Computed values

| formula | symmetry | system | observed | functional | remark | result |
|---|---|---|---|---|---|---|
| rhombohedral Zr2Ti3N5 | R-3m, No. 166 | -0.5% equibiaxial strain in (0001) | - | DFT (PBE) | - | strain normal to the (0001) plane 0.400 % |
| InAl3O6 | Pm | - | - | DFT (PBE) | - | electron effective mass 0.33 electron masses |
| tetragonal SrBaZr2O6 | P4/mmm, No. 123 | [001]–[100] shear strain: +6.75% | - | DFT (PBEsol) | doubtful | hole mass (harmonic mean over directions) 1.191 m_e |
| NiCr2O4 | Fd-3m | +1.5% biaxial strain in the (001) plane | - | MACE-MPA-0 (machine-learned potential) | - | energy relative to the unstrained cell 4.244 meV/atom; mean in-plane stress, positive in tension 4.244 GPa |
| cubic Ga3AlN4 | P-43m, No. 215 | +2% equibiaxial strain in (001) | Ga3AlN4 (alloy, P63mc): band gap 3.95 eV (film, 106 nm, 300 K, spectroscopic ellipsometry) | DFT (PBEsol) | - | theoretical smallest direct gap 2.080 eV |
| orthorhombic strontium titanium trioxide | Amm2, No. 38 | - | SrTiO3 (Pm-3m): band gap 3.2 eV (298 K) | GW (G₀W₀@PBEsol) | - | theoretical band gap 3.6 eV |
| trigonal PbAs2O6 | P-31m, No. 162 | - | - | hybrid DFT (HSE06) | - | theoretical band gap 3.7 eV |
| orthorhombic TiVGe2 | Pmm2, No. 25 | [001]–[010] shear strain: +2.25% | - | DFT (PBE) | - | mean distance to the nearest neighbour 2.635 Å; shortest distance from Ti to its first shell of neighbours 2.666 Å; longest distance from Ti to its first shell of neighbours 2.946 Å |
| D022 VPt3 | - | - | saturation moment per atom 0.025 μB (4.2 K, high-field magnetization to 150 kOe) | DFT-LDA | - | magnetic moment 0.0 μB per atom |
| Mg4Zn3O7 | R-3m | +0.75% uniaxial strain along [0001] | - | DFT-LDA | - | electron effective mass 0.28 electron masses |
| tetragonal Zr3TiO8 | I-42m, No. 121 | - | - | MACE-MPA-0 (machine-learned potential) | - | volume 12 Å³ per atom |
| ilmenite-type manganese metastannate | - | -3% equibiaxial strain in (0001) | - | hybrid DFT (HSE06) | - | theoretical smallest direct gap 2.309 eV; largest spin moment on one atom 4.563 μB |
| rhombohedral Hf2ZrTiO8 | R3m, No. 160 | at 6 gigapascals | - | DFT (r2SCAN) | - | lattice constant a 3.530 Å; lattice constant c 34.11 Å; density 8.448 g/cm³; mean distance to the nearest neighbour 2.116 Å; shortest distance from O to its first shell of neighbours 2.006 Å; longest distance from O to its first shell of neighbours 2.478 Å |
| cadmium(II) telluride | - | at 1 gigapascals | CdTe (F-43m) at ambient pressure: volume 34.01 Å³/atom (diffraction) | SevenNet-l3i5 (machine-learned potential) | - | volume 35 Å³ per atom |
| Bi4Te3Se3 | - | 2D form, in-plane strain: +0.75%, biaxial | - | r2SCAN+D3(BJ) | - | theoretical smallest direct gap 1.508 eV |
| trigonal In2Ga3AlN6 | P3m1, No. 156 | - | - | SevenNet-l3i5 (machine-learned potential) | without LO-TO splitting | highest zone-center phonon 723 cm⁻¹ |
| monoclinic SnCO4 | Cc, No. 9 | -2% equibiaxial strain in (001) | - | DFT (PBEsol) | - | energy relative to the unstrained cell 3.615 meV/atom; mean in-plane stress, positive in tension -2.112 GPa |
| monoclinic Eu2Os3B5 | C2, No. 5 | - | - | PBE+U | - | largest spin moment on one atom 6.700 μB |
| cubic NbRuMo2 | Fm-3m, No. 225 | - | - | DFT (PBE) | doubtful | mean Fermi velocity 3.059 10⁵ m/s |
| cubic nickel monoboride | Pm-3m, No. 221 | - | - | DFT (PBEsol) | - | density of states within about 0.2 eV of the Fermi level 0.437 states/eV per atom; shear modulus (Hill average) 82.81 GPa; Young's modulus (Hill average) 227.8 GPa; elastic constant C11 380.1 GPa; elastic constant C12 266.7 GPa; elastic constant C44 106.7 GPa |
| LiNbO3 | C2/m | +1% uniaxial strain along [010], other dimensions held | - | DFT (PBEsol) | - | hole mass (harmonic mean over directions) 1.457 m_e; energy relative to the unstrained cell 0.766 meV/atom; uniaxial stress, positive in tension 2.038 GPa |
| tetragonal Ba2TiNbO6 | P4/mmm, No. 123 | - | - | MACE-MPA-0 (machine-learned potential) | - | volume 14 Å³ per atom |
| tetragonal Bi2S2Te | I41md, No. 109 | - | - | r2SCAN+D3(BJ) | - | electron effective mass 0.57 electron masses |
| trigonal Cu2InGaO4 | P-3m1, No. 164 | (0001)-plane biaxial strain: +2.4%, cell clamped out of plane | - | DFT (PBEsol) | - | mean distance to the nearest neighbour 1.917 Å; shortest distance from In to its first shell of neighbours 2.173 Å; longest distance from In to its first shell of neighbours 2.173 Å |